Benchmark for BaPr2PdO5 (P4/mbm)

Volume
- calculated, r²SCAN: 15.31 Å³/atom
- calculated, PBE: 15.65 Å³/atom
- experiment: 15.03 Å³/atom (diffraction)